Computed values

- Mo₂Ti₂C₃ (C2/m), +0.75% biaxial strain in the (001) plane: GGA-PBEsol (remark: without LO-TO splitting) highest zone-center phonon frequency 730 cm-1
- GaAlSrS₄ (I222): GGA-PBEsol longitudinal speed of sound in a polycrystal 4.704 km/s, transverse speed of sound in a polycrystal 2.747 km/s, elastic Debye temperature 319.9 K
- Cd₂CuMgSe₄ (I4̄2m): GGA-PBEsol elastic constant C33 61.43 GPa, elastic constant C44 16.96 GPa, highest zone-centre vibration of the computed cell 272.6 cm⁻¹, Poisson's ratio (Hill average) 0.405, longitudinal speed of sound in a polycrystal 3.688 km/s, transverse speed of sound in a polycrystal 1.471 km/s
- CuIn4 (Pm-3m): DFT-LDA (remark: doubtful: it includes the strain energy of another functional's geometry) formation energy 0.17 eV/atom
- AlAgCa₂S₄ (I4̄2m): r²SCAN density 2.745 g/cm³, mean distance to the nearest neighbour 2.421 Å, lattice constant a 6.018 Å, lattice constant c 11.47 Å, mean distance from Ca to its 4 nearest neighbours 2.691 Å
- AlLiCs₂Cl₆ (Fm3̄m): HSE density 3.259 g/cm³, mean distance to the nearest neighbour 2.636 Å, lattice constant a 10.15 Å, mean distance from the Al site to its 6 nearest neighbours 2.351 Å
- AgCu₃Rb₂Fr₂Te₄ (Cm): r²SCAN+rVV10 volume 33.0 Å³/atom
- ZnTi₂ (P6̄2m): r²SCAN density of states within about 0.2 eV of the Fermi level 1.326 states/eV per atom, Drude plasma energy (mean over directions) 2.700 eV, Drude plasma energy (in the basal plane) 2.850 eV, Drude plasma energy (along c) 2.369 eV, resistivity times mean free path, ρλ (mean over directions) 12.94 10⁻¹⁶ Ω m², resistivity times mean free path, ρλ (in the basal plane) 12.05 10⁻¹⁶ Ω m²
- Pb₂SrSiCl₂ (C2/m): HSE highest zone-centre vibration of the computed cell 323.3 cm⁻¹
- FeYSr₂O₆ (Fm3̄m): HSE (remark: not the ground state) volume 12.9 Å³/atom
- Mg4SSeTe2 (P3m1): GGA-PBEsol elastic Debye temperature 210.9 K
- Ta₃Cu₂ (P3̄m1): LAK density of states within about 0.2 eV of the Fermi level 0.666 states/eV per atom
- MgMoTeO6 (P312), on the lattice of MgMnTeO6: SevenNet-l3i5 (machine-learned potential) lowest optical phonon at the zone centre (negative if imaginary) 95.30 cm⁻¹
- GaRhS (Pmn2₁), +1% uniaxial strain along [010]: PBEsol+DMFT largest lasting moment of a d shell in the paramagnet 0.000 μB, largest instantaneous moment of a d shell 1.216 μB
- PbNb₂O₆ (lead metaniobate) (C2/m): PET-MAD-S 1.6 (machine-learned potential) volume 14.9 Å³/atom; vs experiment: PbNb2O6 (R3m): volume = 13.62 Å³/atom (diffraction)
- ScKS₂ (P3̄m1): PET-OMAD-S+D3(BJ) (machine-learned potential) shear modulus (Hill average) 34.05 GPa, Young's modulus (Hill average) 84.75 GPa, elastic constant C11 102.0 GPa, elastic constant C12 32.04 GPa, elastic constant C13 28.18 GPa, elastic constant C33 117.5 GPa
- AlNaSbH (P6₃mc), on the lattice of NaAlAsH: evGW0@r²SCAN theoretical smallest direct gap 3.806 eV
- PtS (platinum(II) sulfide) (P4₂/m): GGA-PBEsol (remark: without LO-TO splitting) highest zone-center phonon frequency 447 cm-1
- SrLa2Ga3 (P4/mmm): r²SCAN formation energy -0.54 eV/atom
- ZrBiCuS₄ (Imma): r²SCAN theoretical smallest direct gap 0.618 eV
- P₂S (P2₁/m): BEEF-vdW volume 21.7 Å³/atom
- GeSi₅C₂ (Amm2): HSE theoretical band gap 0.00 eV
- Cd3AsClI2 (Pm), on the lattice of Cd3SbClI2: HSE12s (remark: without LO-TO splitting) highest zone-center phonon frequency 211 cm-1
- MgS (magnesium sulfide) (P4₂/mnm), at 4 GPa: r²SCAN lattice constant a 6.570 Å, lattice constant c 4.071 Å, density 2.131 g/cm³, mean distance to the nearest neighbour 2.377 Å, shortest distance from S to its first shell of neighbours 2.377 Å, longest distance from S to its first shell of neighbours 2.420 Å; vs experiment: MgS (cubic, Fm-3m) at ambient pressure: density = 2.68 g/cm³ (298 K)
- Sc2AlN3 (I4/mmm), +2.25% uniaxial strain along [001]: PET-MAD-S 1.6 (machine-learned potential) volume 10.5 Å³/atom
- GaHg₂NaS₄ (I4̄2m), on the lattice of AgHg2GaS4: r²SCAN (remark: without LO-TO splitting) highest zone-center phonon frequency 353 cm-1
- In₂PSb (R3m), at 6 GPa: MACE-MPA-0 (machine-learned potential) volume 28.2 Å³/atom
- SnInPd₆ (Fm3̄m): GAM formation energy -0.57 eV/atom
- Pt₃CoMg₄Sb₄ (P4̄3m): r²SCAN volume 20.1 Å³/atom
- Al₂Pt₂Ba (I4/mmm), on the lattice of BaPt2Zn2: HSE theoretical band gap 0.00 eV
- ZnBe₂MgSe₃S (Cm): r²SCAN+D3(BJ)-ATM volume 19.6 Å³/atom
- AlZnNi₃Ca (P2/m): r²SCAN lowest optical phonon at the zone centre (negative if imaginary) 124.1 cm⁻¹